DFT results

Crystal  Symmetry  Case  measured  Functional  Remark  Theoretical E_gap [eV]
Bi2GeS7Sb2  No. 156  -  -  rVV10  -  0.5
LiNaNb2O6  No. 146  +0.75% [0001]/[1-100] shear strain  -  HSE06@PBE  -  5.1
Al3NiPt  No. 156  -1.5% equibiaxial strain in (11-20), other strain components zero  -  optB88-vdW  -  0.0
AlGaN2  P4/mmm  +1% uniaxial strain along [110]  -  HSE06@PBE  -  2.3
In2PSb  No. 8  -  -  MS2  -  0.0
NaCl-type SeSr  -  -  band gap = 3.81 eV (NaCl type, single crystal, 2 K, indirect, X conduction band to Γ valence band)  PBE  -  2.2
AlBiO6Pb2  No. 225  -  -  r2SCAN  doubtful  0.6
GeHfO8Si2  No. 5  -  -  r2SCAN  -  5.3
GaInN2  No. 156  -  In0.5Ga0.5N (alloy, wurtzite, P63mc): band gap = 1.75 eV (film, 295 K, optical absorption)  HSE06@PBE  -  1.4
rock-salt MgS  Fm-3m  -  -  HSE06  -  3.8
Co2FN  No. 160  -  -  LDA  -  0.0
MoS2  -  sheet, +1.2% biaxial strain in its plane  -  LDA  -  1.6
Ca2MgSi2Sr  No. 31  -  -  PBE+D3(BJ)  -  0.0
SSeW  -  two-dimensional crystal  -  revPBE  -  1.6
AsGaInSb  No. 160  -  -  LDA  -  0.0
Ga2InN3  No. 119  +2% strain applied along the [001] axis  -  GW (G₀W₀@PBE)  -  1.4